CsAuC₂ (110) [P4/mmm], 16.7 Å thick layer
functional: PET-MAD-S 1.6 (machine-learned potential)
γ_surf: 0.2 J/m2

Pb₄SnTe₅ [Immm]
functional: HSE
calculated largest energy gap near the Fermi level: 0.898 eV
calculated energy of the lowest unoccupied state relative to the highest occupied state: 0.898 eV
measured: Pb0.8Sn0.2Te (alloy, Fm-3m): band gap = 0.21 eV (300 K, p-type, electrolyte contact, near-surface region, capacitance-voltage extrapolation)

Ta₃MoSi₂C₆ [P3m1]
functional: HISS
density of states within about 0.4 eV of the Fermi energy: 0.292 states/eV per atom

LiAg₂SbSe₄ [I4̄]
functional: GW (G0W0@HSE06)
remark: doubtful
calculated largest energy gap near the Fermi level: 1.280 eV

Ba₂SnBi₂ [P4/mbm]
functional: r²SCAN+SOC
density of states within about 0.4 eV of the Fermi energy: 0.451 states/eV per atom

MgYRh₄Sb₂ (112̄0) [R3̄m], 4.4 Å thick layer
functional: MACE-MPA-0 (machine-learned potential)
γ_surf: 1.0 J/m2

NaSr₂RuO₆ [P2₁/c], neutral Na on the Sr site (NaSr), 40-atom cell, chemical potentials of the pure elements
functional: r²SCAN
formation energy: 4.4 eV

Ir₁₆NiPt [C2/m]
functional: MACE-MPA-0 (machine-learned potential)
incompressibility: 403 GPa

InGa₃As₃Sb [P3m1], Si at the Ga position (SiGa) (next to 1 As and 3 Sb), on 1 of 12 sublattice sites
functional: r²SCAN
cell parameter a: 4.169 Å
length of lattice vector c: 13.69 Å
average nearest-neighbor distance at the 4-coordinate dopant site: 2.546 Å
change in average atomic volume: 0.047 %

CoPt₃ [R3̄m]
functional: SevenNet-0 (machine-learned potential)
cell volume per atom: 15 Å³ per atom
measured: CoPt3 (Pm-3m): volume = 14.06 Å³/atom (diffraction)

Hf₂ZrSSe₃Te₂ [Cm]
functional: optB88-vdW
density of states within about 0.4 eV of the Fermi energy: 0.155 states/eV per atom

V₂Al₃ (001) [P4₁32], 10.0 Å thick layer
functional: r²SCAN+rVV10
γ_surf: 2.0 J/m2

Bi₂Sb₄SeTe₈ [C2/m], sheet, layer count 2
functional: HSE06+D3(BJ)
E_vac − E_VBM: 5.1 eV

MgAg₅Zn [P4/mmm]
functional: DFT-LDA
density of states within about 0.4 eV of the Fermi energy: 0.312 states/eV per atom

Al₂SSe₂ [Imm2]
functional: GGA-PBEsol
remark: without LO-TO splitting
maximum zone-center phonon frequency (no LO-TO splitting): 477 1/cm

magnesium sesquicarbide (Mg₂C₃) [C2/m], Cd at the Mg position (CdMg), on 1 of 24 sublattice sites
functional: r²SCAN+SOC
substitution energy E_sub: 2.2 eV

Fe3Si [Fm-3m], Pb substituting for Fe (next to 4 Fe and 4 Si), 1 in 24
functional: GGA-PBEsol
substitution energy E_sub: 5.1 eV

Y₂TaNbSe₈ [C2]
functional: MACE-MPA-0 (machine-learned potential)
cell volume per atom: 25 Å³ per atom

barium indate (Ba₂In₂O₅) [P4/mmm]
functional: r²SCAN+rVV10
calculated largest energy gap near the Fermi level: 0.689 eV
calculated energy of the lowest unoccupied state relative to the highest occupied state: 0.689 eV
measured: Ba2In2O5 (Ima2): optical gap = 2.94 eV (at an unstated temperature, by diffuse reflectance spectroscopy, on a polycrystal)

Ag2GaBS4 [I-4]
functional: PET-MAD-S 1.6 (machine-learned potential)
ΔH_f: -0.5 eV per atom

V₃Ru (110) [Fm3̄m], 8.4 Å thick layer
functional: r²SCAN+SOC
WF: 4.7 eV

Ba₆Ni₅O₁₅ [R32]
functional: LAK
largest atomic spin magnetic moment: 1.657 μB

CaNi₂Cu₄ (101) [I4/mmm], 11.3 Å thick layer
functional: r²SCAN
γ_surf: 1.7 J/m2

Ta₂W [P3̄m1]
functional: r²SCAN
cell parameter a: 4.579 Å
length of lattice vector c: 2.846 Å
theoretical density: 17.54 g/cc
⟨d_NN⟩: 2.792 Å
min. internuclear distance: 2.792 Å

Pt3Pd5 [R-3m], Ni substituting for Pd (site 3 of 3), 1 in 20
functional: HSE
remark: doubtful: the cells may be in different spin or electronic states, so their differences needn't come from the stated change
density of states within about 0.4 eV of the Fermi energy: 0.583 states/eV per atom

Cd₄ZnSSe₄ (112̄0) [R3m], 8.4 Å thick layer
functional: r²SCAN
conduction band minimum below the vacuum level: 4.1 eV

FeAl₂ [Fd3̄m], Si at the Al position (SiAl) (14-fold site), on 1 of 16 sublattice sites
functional: GGA-PBEsol
remark: doubtful
largest atomic spin magnetic moment: 0.554 μB

ZrV₄Ru₅ (110) [P4/mmm], 6.3 Å thick layer
functional: r²SCAN
γ_surf: 2.5 J/m2

WRhPt (100) [Imm2], 4.1 Å thick layer
functional: r²SCAN
WF: 4.6 eV

Ag₁₂InAu₃ [Im3̄m]
functional: GGA-PBEsol
density of states within about 0.4 eV of the Fermi energy: 0.256 states/eV per atom
mixing enthalpy with respect to Pm3̄m Ag₃In and Pm3̄m Ag₃Au: -3.637 meV per atom

HfTaNb [P3m1], neutral Nb-on-Ta antisite, 27-atom cell, from the pure elements
functional: r²SCAN
formation energy: -0.1 eV

MgAl10O16 [R3m], F substituting for O (site 1 of 8), 1 in 16
functional: HLE17
calculated largest energy gap near the Fermi level: 4.295 eV
calculated energy of the lowest unoccupied state relative to the highest occupied state: 0.000 eV